First-principles data

Within r²SCAN+D3(BJ), GeIBr₂ in C2/m (at 4 GPa) is found to have a calculated Eg^dir of 2.366 eV. Within HSE06, Pb2CdS3 in Immm (+4.5% biaxial strain in the (001) plane) is found to have a calculated Eg^dir of 1.669 eV, a total energy per atom referenced to zero strain of 31.84 meV atom⁻¹ and a mean in-plane stress σ∥ (positive = tensile) of 4.406 GPa. Rb₂CN₂ in C2/m was studied in r²SCAN, where its calculated Eg^dir equals 3.462 eV. Pb2ScNbO6 in P4/mmm was studied in HSE06, where its calculated Eg^dir equals 2.494 eV. In experiments on Pb2ScNbO6 (alloy, Pm-3m), the band gap is 3.2 eV (optical absorption edge).